ordered NiSi0.25Ge0.75 (space group Pm, #6) ((100)-plane biaxial strain: -1.6%) was studied in PBEsol, where its DOS within ~0.2 eV of EF equals 0.264 states/eV per atom, its E_strained − E_unstrained equals 5.319 meV per atom and its average in-plane stress (σxx + σyy)/2 (tensile > 0) equals -3.651 GPa. Within PBEsol, SnGeSi4 (space group Imm2, #44) is found to have an average volume per atom of 23 Å3/atom. GeSnBr2I2 (space group R3m) (+2.4% uniaxial strain along [1-100]) was studied in rev-vdW-DF2, where its E_strained − E_unstrained equals 1.592 meV per atom and its uniaxial stress (+ tensile, − compressive) equals 0.628 GPa. Within MACE-MPA-0+D3(BJ) (machine-learned potential), β-GaAlO3 ((010)-plane biaxial strain: +1.2%) (remark: without LO-TO splitting) is found to have an ω_max(Γ) of 755 cm-1. Within PBEsol, ordered Hf0.5Zr0.5SiO4 (space group C222, #21) is found to have a ΔHf of -3.1 eV/atom. Within PBE, Y2Sc3InSb6 (space group Cm, #8) is found to have a ΔHf of -0.8 eV/atom. Within GFN1-xTB (tight binding), ZB GaAs ((001)-plane biaxial strain: -1.6%) (remark: without LO-TO splitting) is found to have an ω_max(Γ) of 220 cm-1. Measurements on unstrained GaAs (F-43m) find a highest zone-centre phonon of 269 cm⁻¹ (far-infrared ellipsometry). Sn2SSe (space group Pmm2) (-2% biaxial strain in the (001) plane) was studied in PBE+rVV10L, where its average volume per atom equals 25 Å3/atom. Ge7Si5 (space group P3m1, #156) ((10-10)-plane biaxial strain: +3%) was studied in GFN1-xTB (tight binding), where its E_strained − E_unstrained equals 17.54 meV per atom and its average in-plane stress (σxx + σyy)/2 (tensile > 0) equals 3.851 GPa. Within PET-OMat-S (machine-learned potential), Pt2Ni3Ge2Si3 (space group P3m1, #156) is found to have a minimum optical phonon frequency ω_min at the Γ point (imaginary modes negative) of 38.89 cm-1. Within LDA, Ge3S2Se (space group I4/mmm, #139) (remark: doubtful: it includes the strain energy of another functional's geometry) is found to have a ΔHf of -0.3 eV/atom. Within PBEsol, ScZnAlC2 (space group P-4m2, #115) is found to have an average volume per atom of 13 Å3/atom. ordered Hf0.5Zr0.5NbO4 (space group P-4m2, #115) ((001)-plane biaxial strain: +1.5%) was studied in WC (remark: doubtful), where its DOS within ~0.4 eV of EF equals 0.504 states/eV per atom. CrVCN (space group P4/mmm) was studied in PBEsol, where its minimum optical phonon frequency ω_min at the Γ point (imaginary modes negative) equals 118.5 cm-1. Within PBE, KAuCl2 (space group Amm2, #38) (remark: doubtful: it includes the strain energy of another functional's geometry) is found to have a ΔHf of -0.9 eV/atom. ordered Hf0.5Zr0.5Se2 (space group P-3m1, #164) ((0001)-plane biaxial strain: +2.25%) was studied in PBE, where its theoretical energy gap equals 0.2 eV. beta′-AgZn (space group Pm-3m, #221) was studied in r2SCAN, where its a-axis length equals 3.146 Å, its crystal density equals 9.242 g/cc and its average nearest-neighbor distance ⟨dNN⟩ equals 2.724 Å. In the lab, AgZn (Pm-3m) shows a = 3.16 Å (β', cP2). Within PBE, ordered Sn0.5Si0.5C (space group P-4m2, #115) (keeping the TiSiC2 lattice) is found to have a minimum optical phonon frequency ω_min at the Γ point (imaginary modes negative) of 241.2 cm-1. Within r2SCAN, PdAuSn8 (space group C222) (+1.5% biaxial strain in the (100) plane) (remark: doubtful) is found to have a DOS within ~0.2 eV of EF of 0.395 states/eV per atom and an E_strained − E_unstrained of 2.732 meV per atom. ordered Sn0.1Ge0.8Si0.1 (space group Cm, #8) ((001)-plane biaxial strain: +3%, cell clamped out of plane) was studied in SevenNet-0 (machine-learned potential), where its E_strained − E_unstrained equals 12.60 meV per atom and its average in-plane stress (σxx + σyy)/2 (tensile > 0) equals 2.608 GPa. zinc-blende InSb was studied in PBE, where its average volume per atom equals 37 Å3/atom. Experimentally, InSb (F-43m) has a volume of 33.98 Å³/atom (diffraction). SiRu (space group R-3m, #166) was studied in LAK, where its DOS within ~0.2 eV of EF equals 0.482 states/eV per atom and its avg. Fermi velocity vF equals 6.845 10⁵ m/s. Within r2SCAN, Cd3ZnS4 (space group Cm) is found to have an a-axis length of 15.06 Å, a length of lattice vector b of 4.060 Å, a length of lattice vector c of 7.065 Å, a crystal density of 4.613 g/cc, an average nearest-neighbor distance ⟨dNN⟩ of 2.441 Å and a conventional unit-cell parameter β of 117.8 degrees. Within HSE06@PBE, CdS5 (space group Pmn21) is found to have a theoretical direct band gap of 1.764 eV. Hf3Mo3C4Si2 (space group P-3m1, #164) (keeping the Ti3Mo3C4Si2 lattice) was studied in PBE, where its theoretical energy gap equals 0.0 eV. Within LDA, NbZrC2 (space group P4/mmm, #123) is found to have a DOS within ~0.2 eV of EF of 0.306 states/eV per atom. GdZnTl (space group P63/mmc) was studied in PBE+U, where its largest local magnetic moment (spin contribution) equals 7.251 μ_B. Within PBE, Sn3STe2 (space group I4/mmm, #139) is found to have an average volume per atom of 30 Å3/atom. ordered AlP0.5Sb0.5 (space group P3m1, #156) was studied in PET-MAD-S 1.6+D3(BJ) (machine-learned potential), where its minimum optical phonon frequency ω_min at the Γ point (imaginary modes negative) equals 75.85 cm-1. EuNb2O6 (space group P4/mmm, #123) (under uniaxial strain of +2% in the [001] direction, other dimensions fixed) was studied in PBEsol, where its average nearest-neighbor distance ⟨dNN⟩ equals 2.056 Å, its shortest Nb–neighbor distance in the first coordination shell equals 1.933 Å and its longest Nb bond length in the first coordination shell equals 2.108 Å. Within SevenNet-l3i5 (machine-learned potential), PtLiSi (space group F-43m, #216) is found to have a G_Hill of 11.59 GPa, a polycrystalline Young's modulus (Hill) of 33.58 GPa, a C11 of 120.2 GPa, a C12 of 103.3 GPa, a C44 of 14.33 GPa and a polycrystalline Poisson's ratio ν (Hill average) of 0.449. Within r2SCAN+rVV10, 1T-NbSe2 ((0001)-plane biaxial strain: -1.5%, cell clamped out of plane) (remark: without LO-TO splitting) is found to have an ω_max(Γ) of 317 cm-1.